Compound, Symmetry, Case, Theory, Remark, Result, experiment
CaNi2P2, I4/mmm, +2.4% uniaxial strain along [001], PBE, -, volume 15 Å³ per atom, -
NbV, Cmmm, +1.5% [100]/[001] shear strain, PBE, -, density of states within about 0.2 eV of the Fermi level 1.601 states/eV per atom; mean Fermi velocity 3.994 10⁵ m/s; energy relative to the unstrained cell -0.011 meV/atom; shear stress 0.053 GPa, -
Hf8Al4CN3, P-3m1, under biaxial strain of +1.5% in the (0001) plane, PBEsol, -, lattice constant a 3.234 Å; lattice constant c 28.09 Å; density 10.38 g/cm³; mean distance to the nearest neighbour 2.413 Å; shortest distance from Hf to its first shell of neighbours 2.233 Å; longest distance from Hf to its first shell of neighbours 2.246 Å, -
Cs2MnS2, Ibam, -, LDA, -, largest spin moment on one atom 4.423 μB, -
LiInO2, R-3m, -, MACE-MPA-0 (machine-learned potential), -, formation energy -1.8 eV per atom, -
Rb2Fe3O4, C2/c, -, PBE+U, -, lattice constant a 15.29 Å; lattice constant b 6.620 Å; lattice constant c 6.010 Å; β of the conventional cell 102.0 °, -
AuFeOTe, Cmme, -0.75% biaxial strain in the (001) plane, PBE, -, computed band gap 0.0 eV, -
TiNb2CN2, P-3m1, -, PBEsol, -, "density of states within about 0.2 eV of the Fermi level 0.418 states/eV per atom; Drude plasma energy (mean over directions) 7.587 eV; Drude plasma energy (in the basal plane) 7.596 eV; Drude plasma energy (along c) 7.571 eV; resistivity times mean free path, ρλ (mean over directions) 6.526 10⁻¹⁶ Ω m²; resistivity times mean free path, ρλ (in the basal plane) 6.480 10⁻¹⁶ Ω m²", -
LaScSi2O7, C2, -, PBE, -, volume 13 Å³ per atom, -
Sr2In2GaPb, P3m1, -, r²SCAN, -, density of states within about 0.2 eV of the Fermi level 0.488 states/eV per atom, -
wurtzite CdS, P63mc, +1.5% biaxial strain in the (0001) plane, PBE, -, lowest optical phonon at the zone centre (negative if imaginary) 44.26 cm⁻¹, -
Cd2Zn3S5, R3m, -, HSE03, -, computed smallest direct gap 2.389 eV, -
InSe, -, "free-standing 2D crystal, uniaxial strain of +4% parallel to the shortest primitive vector", LDA (VWN), -, mean electron effective mass 0.33 electron masses, -
Sn2STe, Pm, under biaxial strain of +1.5% in the (010) plane, PBEsol, -, longest distance from S to its first shell of neighbours 2.720 Å; strain normal to the (010) plane -0.949 %, -
GaN, -, -, GFN1-xTB (tight binding), -, lowest optical phonon at the zone centre (negative if imaginary) 97.17 cm⁻¹, -
Bi2Te2S, -, free-standing 2D crystal, PBE, -, computed smallest direct gap 1.223 eV, -
PbO, -, "free-standing 2D crystal, uniaxial strain of +1% parallel to the shortest primitive vector", PBE+D3(BJ), -, electron affinity 2.1 eV, -
Rb2Fe2Si2O7, P-31m, -, r²SCAN, -, "computed gap between filled and empty bands at the mesh's k-points, which can be wider than the band gap (0 if under 0.1 eV) 0.19 eV", -
ScInSe3, I-4m2, +3% biaxial strain in the (001) plane, PBEsol, -, lattice constant a 3.986 Å; lattice constant c 16.98 Å; density 4.883 g/cm³; mean distance to the nearest neighbour 2.627 Å; shortest distance from In to its first shell of neighbours 2.559 Å; longest distance from In to its first shell of neighbours 2.559 Å, -
TiAgTeSe, R3m, 8 GPa, PBEsol, -, density of states within about 0.2 eV of the Fermi level 0.667 states/eV per atom; mean Fermi velocity 3.736 10⁵ m/s, -
Ge2SiN4, Imma, +5.4% shear strain between [001] and [100], LDA, -, mean electron effective mass 0.33 electron masses, -
In2PSb, P3m1, -, PBEsol, "doubtful: the k-mesh, or the interpolation on it, may be too coarse", density of states within about 0.2 eV of the Fermi level 0.061 states/eV per atom, -
InScS3, P63/mmc, -, B3LYP, -, computed smallest direct gap 2.485 eV, -
AlB2-type VB2, P6/mmm, -, r²SCAN, -, lattice constant a 2.987 Å; lattice constant c 3.017 Å; density 5.168 g/cm³; mean distance to the nearest neighbour 1.914 Å, "a = 2.98, c = 3.05 Å (diffraction), density = 5.05 g/cm³"
PtFeNi6, Cmmm, -, SevenNet-0 (machine-learned potential), without LO-TO splitting, highest zone-center phonon frequency 260 cm⁻¹, -
HfZrNbN3, Imm2, +1.5% biaxial strain in the (100) plane, PBE, -, volume 12 Å³ per atom, -
TiO2, Fd-3m, under biaxial strain of -1.2% in the (001) plane, MACE-MPA-0 (machine-learned potential), -, "energy relative to the unstrained cell 0.919 meV/atom; mean in-plane stress, positive in tension -0.471 GPa", -
TaRuO4, P21/c, -, vdW-DF-cx, doubtful: it includes the strain energy of another functional's geometry, formation energy -2.1 eV per atom, -
ZrSiS, P4/nmm, 6 GPa, PBEsol, -, volume 16 Å³ per atom, ZrSiS (P4/nmm) at ambient pressure: volume = 16.95 Å³/atom (diffraction)
MnP-type PdSi, -, under biaxial strain of +0.8% in the (010) plane, PBE, -, density of states within about 0.2 eV of the Fermi level 0.275 states/eV per atom, -
NiSi2, Fm-3m, -, r²SCAN, -, density of states at the Fermi level 0.268 states/eV per atom; mean Fermi velocity 6.617 10⁵ m/s, -
Hg3S2Se, R3, -, PBEsol, -, formation energy -0.2 eV per atom, -